Q: What does HSE06 give for K2MgCl2I2 [I4/mmm]?
A: The atomic volume is 32.7 A^3/atom.

Task: estimate the LDA result for Ga6Se5S [P3m1].
Answer: atomic volume 23.0 A^3/atom

Q: What does PET-OMAD-S (machine-learned potential) give for Ga2Al3P2Sb3 [R3m] (at 6 GPa)?
A: The atomic volume is 23.1 A^3/atom.

Task: estimate the r2SCAN+D3(BJ) result for Ga2SbN2As [P3m1].
Answer: atomic volume 17.0 A^3/atom

Task: estimate the PET-MAD-S 1.6 (machine-learned potential) result for Zr2TaIr [Cmmm].
Answer: atomic volume 19.0 A^3/atom

Task: estimate the PET-MAD-S 1.6 (machine-learned potential) result for B2 cesium auride.
Answer: atomic volume 38.5 A^3/atom
Measurements on it find a volume of 38.71 Å³/atom (diffraction).

Task: estimate the PBEsol result for Sn2C [I-4m2].
Answer: atomic volume 21.5 A^3/atom

Q: What does LDA give for SrZrN2 [R-3m]?
A: The atomic volume is 13.9 A^3/atom.

Q: What does r2SCAN give for Ti3Ir2Pt [P4/mmm] (+2.4% biaxial strain in the (001) plane)?
A: The atomic volume is 15.3 A^3/atom.

Q: What does LDA+U give for Sr$_{4}$TiSnO$_{8}$ [C2/m, No. 12]?
A: The atomic volume is 13.6 A^3/atom.

Q: What does optPBE-vdW give for ordered Sc$_{0.5}$Al$_{0.5}$N [I4$_{1}$/amd, No. 141] (+1.5% biaxial strain in the (001) plane)?
A: The atomic volume is 10.4 A^3/atom.

Q: What does vdW-DF-cx give for MgSF [C2/m, No. 12]?
A: The atomic volume is 17.2 A^3/atom.

Q: What does PET-OMAD-S (machine-learned potential) give for NiCu$_{3}$Ag$_{2}$ [P$\bar{3}$m1, No. 164] (-1% uniaxial strain along [0001])?
A: The atomic volume is 13.0 A^3/atom.

Q: What does LDA give for magnesium cyanamide (MgCN$_{2}$) [R$\bar{3}$m, No. 166]?
A: The atomic volume is 10.4 A^3/atom.

Q: What does r2SCAN give for Ba$_{3}$SnS$_{4}$ [Pmm2, No. 25]?
A: The atomic volume is 31.4 A^3/atom.

Task: estimate the r2SCAN result for Cs2SnCl2I2 [I4/mmm].
Answer: atomic volume 43.0 A^3/atom

Task: estimate the rVV10 result for GaGe$_{2}$SbSe$_{5}$ [P3m1, No. 156].
Answer: atomic volume 25.3 A^3/atom

Task: estimate the PET-MAD-S 1.6 (machine-learned potential) result for LaAl2Si2 [P-3m1].
Answer: atomic volume 21.9 A^3/atom

Q: What does PBEsol give for TiSi$_{3}$C$_{4}$ [Amm2, No. 38] (+2.25% uniaxial strain along [010])?
A: The atomic volume is 11.1 A^3/atom.

Q: What does PET-OMat-S (machine-learned potential) give for Ga$_{3}$AsP$_{2}$ [Cmc2$_{1}$, No. 36]?
A: The atomic volume is 21.8 A^3/atom.

Task: estimate the LDA result for rock-salt calcium oxide.
Answer: atomic volume 13.1 A^3/atom
Experiment gives it a volume of 13.91 Å³/atom (diffraction).

Task: estimate the r2SCAN+SOC result for Cd$_{5}$ZnSe$_{2}$Te$_{4}$ [P3m1, No. 156].
Answer: atomic volume 31.9 A^3/atom

Q: What does BEEF-vdW give for ordered PtSe$_{1.2}$Te$_{0.8}$ [P3m1, No. 156] (at 2 GPa)?
A: The atomic volume is 22.7 A^3/atom.

Task: estimate the LDA result for Ga$_{6}$P$_{3}$As$_{2}$Sb [P3m1, No. 156].
Answer: atomic volume 22.0 A^3/atom

Task: estimate the PBEsol result for CrRh$_{4}$ [I4/m, No. 87] (-0.5% uniaxial strain along [100]).
Answer: atomic volume 13.1 A^3/atom

Task: estimate the PET-OMat-S (machine-learned potential) result for CaCu2As2 [I4/mmm].
Answer: atomic volume 18.1 A^3/atom

Task: estimate the PBEsol result for ordered In$_{0.25}$Ga$_{0.75}$N [Amm2, No. 38] (-1% biaxial strain in the (001) plane).
Answer: atomic volume 12.2 A^3/atom

Q: What does rVV10 give for AuSbO4 [C2/c]?
A: The atomic volume is 17.0 A^3/atom.

Task: estimate the LDA result for BeIn$_{2}$SnAs$_{2}$P$_{2}$ [C2, No. 5] (at 3 GPa).
Answer: atomic volume 22.2 A^3/atom

Task: estimate the r2SCAN+D3(BJ)-ATM result for ZnBiCl [Cmcm, No. 63].
Answer: atomic volume 28.2 A^3/atom

Q: What does r2SCAN give for LaLi4In [Cmmm]?
A: The atomic volume is 22.7 A^3/atom.

Q: What does HISS give for paramontroseite VO2 [Pnma] (-2% biaxial strain in the (001) plane)?
A: The atomic volume is 10.4 A^3/atom.
When unstrained VO2 (Pnma) is measured, the volume is 11.21 Å³/atom (diffraction).